Calculated properties

| formula | symmetry | measured | theory | volume [Å³/atom] |
|---|---|---|---|---|
| CoAs | Pnma | volume = 13.52 Å³/atom (diffraction) | r²SCAN | 13.2 |
| InRe3Se4Br2 | P-1 | - | r²SCAN+rVV10 | 25.1 |